Calculated properties

With GFN1-xTB (tight binding), we obtain for Te incorporated on the S sublattice (site 1 of 3) in a sheet of Pt2S3Se (x_Te = 8.33%) a theoretical widest band gap in the vicinity of the Fermi level of 1.239 eV and a theoretical E_LUMO − E_HOMO of 1.239 eV.
With HSE06 hybrid DFT, we obtain for a neutral Se vacancy (next to 3 Cd and 1 Mg) in Mg2Cd2Se3Te (Cm) (32-atom cell) a theoretical widest band gap in the vicinity of the Fermi level of 2.116 eV and a theoretical E_LUMO − E_HOMO of 2.116 eV.
Calculations on a neutral vacant Ga site in AlGa2YN4 (Pmm2, #25) (32-site supercell) with HSE06 hybrid DFT yield a theoretical widest band gap in the vicinity of the Fermi level of 1.425 eV, a theoretical E_LUMO − E_HOMO of 1.425 eV, a total spin magnetic moment of the cell of 3 μB and a maximum site-projected spin moment of 0.684 μB.
Calculations on Zn2Y4Ge2AsN7 (P1, #1) (intermediate pair) with DD-r2SCANH (remark: doubtful: the cells may differ in a second way, such as a distortion that only some of them made, so their differences needn't come from the stated change) yield a theoretical widest band gap in the vicinity of the Fermi level of 2.301 eV and a theoretical E_LUMO − E_HOMO of 2.301 eV.
Calculations on Sb incorporated on the Sn sublattice (site 2 of 2) in Sn3Si5 (I-42m, #121) (1 out of 15) with HSE06 hybrid DFT yield a theoretical widest band gap in the vicinity of the Fermi level of 0.916 eV and a theoretical E_LUMO − E_HOMO of 0.000 eV.
Calculations on Zn incorporated on the Ag sublattice (5-fold site) in silver(I) disulfate (P-1, #2) (1 out of 8) with HSE06 hybrid DFT yield a theoretical widest band gap in the vicinity of the Fermi level of 2.789 eV and a theoretical E_LUMO − E_HOMO of 0.000 eV.
With HSE06 hybrid DFT, we obtain for Ru incorporated on the Ge sublattice (site 5 of 6) in germanium disulphide (Pc, #7) (1 out of 12) a theoretical widest band gap in the vicinity of the Fermi level of 1.883 eV and a theoretical E_LUMO − E_HOMO of 1.883 eV. As measured, undoped GeS2 (phase not stated) has a band gap of 3.4 eV.
With HSE06 hybrid DFT, we obtain for neutral antisite Se on the S sublattice in Al2S2Se (I4_1md, #109) (40-site supercell) a theoretical widest band gap in the vicinity of the Fermi level of 3.835 eV and a theoretical E_LUMO − E_HOMO of 3.835 eV.
Calculations on a neutral Ga interstitial in Sc2GaAl5N8 (Cm) (32-atom cell) with HSE06 hybrid DFT yield a theoretical widest band gap in the vicinity of the Fermi level of 2.287 eV and a theoretical E_LUMO − E_HOMO of 0.000 eV.
Calculations on a neutral vacant Y site (site 2 of 2) in Al3In3Y2N8 (P-4, #81) (32-site supercell) with DD-PBE0 (remark: doubtful) yield a theoretical widest band gap in the vicinity of the Fermi level of 0.633 eV.
With r2SCAN+D3(BJ), we obtain for Sb incorporated on the Zn sublattice (next to 3 S and 1 Te) in Zn4SSeTe2 (R3m, #160) (1 out of 16) a theoretical widest band gap in the vicinity of the Fermi level of 0.373 eV and a theoretical E_LUMO − E_HOMO of 0.373 eV.
Calculations on Ba incorporated on the K sublattice in K2B2S7 (P-1, #2) (1 out of 8) with HSE06 hybrid DFT yield a theoretical widest band gap in the vicinity of the Fermi level of 1.618 eV, a theoretical E_LUMO − E_HOMO of 1.618 eV, a total spin magnetic moment of the cell of 1 μB and a maximum site-projected spin moment of 0.247 μB.
Calculations on Se incorporated on the S sublattice (site 2 of 2) in Ag2Rb2GeS4 (C2/c, #15) (1 out of 16) with HSE12 yield a theoretical widest band gap in the vicinity of the Fermi level of 3.372 eV and a theoretical E_LUMO − E_HOMO of 3.372 eV.
Calculations on Ta incorporated on the vanadium sublattice (site 2 of 2) in V2InYO8 (I-4m2, #119) (1 out of 6) with HSE06 hybrid DFT yield a theoretical widest band gap in the vicinity of the Fermi level of 4.304 eV and a theoretical E_LUMO − E_HOMO of 4.304 eV.
Calculations on a neutral vacant Cs site in Bi2MgSrCs2 (P-4m2, #115) (24-site supercell) with DFT (PBEsol) (remark: doubtful: the moment doesn't fit the electron count, so bands are partly filled on this k-mesh) yield a theoretical widest band gap in the vicinity of the Fermi level of 0.672 eV and a theoretical E_LUMO − E_HOMO of 0.000 eV.
With HSE06 hybrid DFT, we obtain for Ba incorporated on the Rb sublattice in Bi2K2RbCs3 (P3m1, #156) (1 out of 4) a theoretical widest band gap in the vicinity of the Fermi level of 0.282 eV and a theoretical E_LUMO − E_HOMO of 0.000 eV.
With DD-RSH-CAM, we obtain for Hg3Tl2Se4 (C2/c, #15) a theoretical widest band gap in the vicinity of the Fermi level of 2.006 eV and a theoretical E_LUMO − E_HOMO of 2.006 eV. As measured, it has an optical gap of 1.57 eV (at an unstated temperature).
Calculations on neutral antisite Bi on the Te sublattice (next to 2 Bi and 1 Sb) in a sheet of Bi2Sb2S3Te3 (20-site supercell) with DFT (PBEsol) (remark: doubtful: the moment doesn't fit the electron count, so bands are partly filled on this k-mesh) yield a theoretical widest band gap in the vicinity of the Fermi level of 0.467 eV and a theoretical E_LUMO − E_HOMO of 0.000 eV.
With HSE06 hybrid DFT, we obtain for the neutral F self-interstitial in CaSr3F8 (I4/mmm, #139) (48-site supercell) a theoretical widest band gap in the vicinity of the Fermi level of 7.671 eV, a theoretical E_LUMO − E_HOMO of 1.422 eV, a total spin magnetic moment of the cell of 1 μB and a maximum site-projected spin moment of 0.667 μB.
With HISS, we obtain for Rh substituting for Al in Ca4Al6O13 (I-43m) (1 in 12) (remark: doubtful) a theoretical widest band gap in the vicinity of the Fermi level of 3.629 eV.
With vdW-DF, we obtain for Nb incorporated on the Ge sublattice in Tl2GeS3 (P-1, #2) (1 out of 6) (remark: doubtful) a theoretical widest band gap in the vicinity of the Fermi level of 0.858 eV. In the lab, undoped Tl2GeS3 (P-1) shows a band gap of 2.3 eV.
Calculations on InYSe3 (P3m1, #156) with M05-2X yield a theoretical widest band gap in the vicinity of the Fermi level of 4.026 eV and a theoretical E_LUMO − E_HOMO of 4.026 eV.
With HSE06 hybrid DFT, we obtain for Ge incorporated on the S sublattice (site 1 of 3) in 6H-zinc monosulfide (1 out of 24) (remark: doubtful) a theoretical widest band gap in the vicinity of the Fermi level of 1.143 eV, a total spin magnetic moment of the cell of 0.500 μB and a maximum site-projected spin moment of 0.153 μB. Experiment gives undoped ZnS (6H, P63mc) a band gap of 3.84 eV.
Calculations on Mg7PTe8 (Cm) (far pair) with DD-r2SCANH yield a theoretical widest band gap in the vicinity of the Fermi level of 1.490 eV and a theoretical E_LUMO − E_HOMO of 1.490 eV.